Within DFT (r2SCAN), Nb<sub>5</sub>Pd (Cmmm) (remark: without LO-TO splitting) is found to have a highest optical phonon frequency at Γ of 237 cm⁻¹. Within hybrid DFT (HSE06), K<sub>2</sub>CoF<sub>2</sub>Br<sub>2</sub> (C2/m) is found to have a largest atomic spin magnetic moment of 2.630 Bohr magnetons. Within DFT (r2SCAN), CuIrSiS<sub>4</sub> (Imma) (remark: without LO-TO splitting) is found to have a highest optical phonon frequency at Γ of 464 cm⁻¹. Within rev-vdW-DF2, zinc-blende mercuric telluride (-1% [111] uniaxial strain) is found to have a volume per atom of 36.9 Å³/atom. As measured, unstrained HgTe (F-43m) has a volume of 34.01 Å³/atom (diffraction). PdPt<sub>2</sub>As<sub>2</sub> (R-3m) was studied in hybrid DFT (HSE06), where its volume per atom equals 17.2 Å³/atom. Within DFT (PBEsol), Cs2MoOBr5 (I4mm) is found to have a largest atomic spin magnetic moment of 0.435 Bohr magnetons. Within LC-ωPBE, Zn<sub>3</sub>WN<sub>4</sub> (I-42m) is found to have a computed smallest direct gap of 8.668 eV. Within r²SCAN+SOC, BeCdGe<sub>2</sub>Sb<sub>4</sub> (I-4) is found to have a ΔH<sub>f</sub> of 0.02 eV per atom. AgCuCdSiSe<sub>4</sub> (I-4) was studied in DFT (r2SCAN), where its effective mass of electrons equals 0.10 m_e. Within r²SCAN+rVV10, lead metaniobate (C2/m) (remark: doubtful) is found to have a hole effective mass (harmonic mean over directions) of 0.729 m_e. Ra<sub>2</sub>YBiO<sub>6</sub> (C2/m) was studied in DFT (PBEsol), where its mean Y-site bond distance (CN = 6) equals 2.215 Å. cobalt digermanide (I4/mcm) was studied in hybrid DFT (HSE06), where its volume per atom equals 13.4 Å³/atom. Lu4CNO2 (I4/mmm) was studied in OFR2, where its density of states within about 0.2 eV of the Fermi energy equals 0.162 states/eV per atom. Mg<sub>3</sub>ZnSeTe<sub>3</sub> (R3m) was studied in DFT-LDA (remark: doubtful: it includes the strain energy of another functional's geometry), where its ΔH<sub>f</sub> equals -0.77 eV per atom. MgYPd<sub>2</sub> (P4/mmm) was studied in HSEsol, where its frequency of the lowest Γ-point optical mode (negative values denote imaginary frequencies) equals 99.82 cm⁻¹. Ga3Al4P7 (R3m) was studied in OFR2 (remark: doubtful: it includes the strain energy of another functional's geometry), where its ΔH<sub>f</sub> equals -0.58 eV per atom. Within PET-OMat-S (machine-learned potential), Sc<sub>2</sub>YN<sub>3</sub> (Cmcm) is found to have a frequency of the lowest Γ-point optical mode (negative values denote imaginary frequencies) of 111.4 cm⁻¹, a mean κ<sub>lat</sub> (T = 300 K) of 7.585 W/(m·K) and an average lattice thermal conductivity of the isotopically pure crystal at 300 K of 7.586 W/(m·K). Within HISS, TiAs2O6F2 (P-3m1) is found to have a computed energy band gap of 5.16 eV. GaAlB<sub>2</sub>N<sub>4</sub> (R3m) was studied in r²SCAN-L, where its hole effective mass (harmonic mean over directions) equals 0.660 m_e. Within hybrid DFT (HSE06), GaAlN<sub>2</sub> (R3m) (ε<sub>biax</sub> = +2% in the (0001) plane, all other strains zero) is found to have a computed smallest direct gap of 3.741 eV. Within DFT (PBEsol), In4BNP4 (R3m) (on the lattice of Ga4BNP4) (remark: without LO-TO splitting) is found to have a highest optical phonon frequency at Γ of 821 cm⁻¹. Within SevenNet-l3i5 (machine-learned potential), TiIrCoAl (F-43m) is found to have a volume per atom of 13.7 Å³/atom. ScAg<sub>2</sub>Ga<sub>2</sub> (I4/mmm) was studied in PET-MAD-S 1.6 (machine-learned potential) (remark: doubtful: the cell is unstable against strain in DFT), where its C<sub>11</sub> equals 75.87 GPa, its C<sub>12</sub> equals 110.7 GPa, its C<sub>13</sub> equals 68.88 GPa, its C<sub>33</sub> equals 142.1 GPa and its C<sub>44</sub> equals 35.82 GPa. Within DFT-LDA, ZrSn<sub>2</sub> (I4/mcm) is found to have a density of states within about 0.2 eV of the Fermi energy of 0.486 states/eV per atom. ZrTi<sub>2</sub>Co<sub>6</sub>Sn<sub>3</sub> (Immm) was studied in DFT (r2SCAN), where its ΔH<sub>f</sub> equals -0.39 eV per atom. Within mBEEF, zinc-blende ZnTe (biaxially strained by -0.5% in the (001) plane) is found to have a volume per atom of 29.0 Å³/atom. When unstrained ZnTe (F-43m) is measured, the volume is 28.22 Å³/atom (diffraction). Li<sub>2</sub>HgCl<sub>3</sub>I (P1) was studied in DFT-LDA, where its computed energy band gap equals 2.26 eV. NaMgZnBO3Br2 (R3) was studied in PBE0, where its C<sub>33</sub> equals 35.15 GPa, its C<sub>44</sub> equals 6.19 GPa, its Poisson's ratio (Hill) equals 0.321, its polycrystalline longitudinal sound velocity equals 4.316 km/s, its transverse wave speed c<sub>T</sub> in a polycrystalline solid equals 2.218 km/s and its Θ<sub>D</sub> (elastic) equals 266.3 K. Within DFT (r2SCAN), cubic barium disilicide (biaxially strained by +2% in the (111) plane) is found to have a volume per atom of 26.3 Å³/atom. In experiments on unstrained BaSi2 (P-3m1), the volume is 25.20 Å³/atom (diffraction). Ni<sub>2</sub>AgIn (P4/mmm) was studied in DFT (PBEsol), where its ΔH<sub>f</sub> equals -0.01 eV per atom. Within r²SCAN+D3(BJ)-ATM, VTi2Se6 (R-3) is found to have a density of states within about 0.2 eV of the Fermi energy of 0.411 states/eV per atom, a spin polarisation in the vicinity of the Fermi level of 70.14 % and a largest atomic spin magnetic moment of 1.404 Bohr magnetons. Within optB88-vdW, LaPdAu<sub>2</sub> (R3m) is found to have a density of states within about 0.2 eV of the Fermi energy of 0.422 states/eV per atom and a mean magnitude of the group velocity on the Fermi surface of 5.231 10⁵ m/s.